## TaSi2 in Cmcm
DFT-PBEsol results
DOS within ~0.2 eV of E_F: 0.422 states/eV per atom
Hill shear modulus: 69.25 GPa
polycrystalline Young's modulus (Hill): 183.0 GPa
ν_VRH: 0.322
longitudinal acoustic velocity (polycrystalline average): 5.437 km/s
polycrystalline shear wave velocity: 2.788 km/s
lab value: TaSi2 (P6222): Young's modulus 357 GPa, Poisson's ratio 0.19 (295 K, resonant ultrasound); TaSi2 (P6422): shear modulus 151 GPa (295 K, resonant ultrasound spectroscopy)

## CsPH in C2/m
PET-MAD-S 1.6 (machine-learned potential) results
bulk modulus B_0: 11 GPa

## ThSi2-type YSi2
N12 results
volume: 17.8 A^3/atom
lab value: YSi2 (P6/mmm): volume 17.53 Å³/atom (diffraction)

## Au3VSSe3 in R3m
DFT (r2SCAN) results
electron effective mass m*: 1.70 m₀

## TaRhAl5 in P4/mmm, keeping the ZrRhAl5 lattice
DFT (r2SCAN) results
mean NN distance: 2.620 Å
⟨d⟩ from the Ta site to its 12 NNs: 2.893 Å

## Ba3Nb2HfO9 in P-3m1
hybrid DFT (HSE06) results
calculated energy gap: 0.00 eV

## LaLiCdAs2 in P3m1, +1.5% biaxial strain in the (0001) plane
WC results
harmonic mean of the directional hole effective masses: 0.233 m₀

## La4Zn2Ga in R-3m
DFT-PBEsol results
lowest optical-branch frequency at the BZ center (negative for an imaginary mode): 38.55 1/cm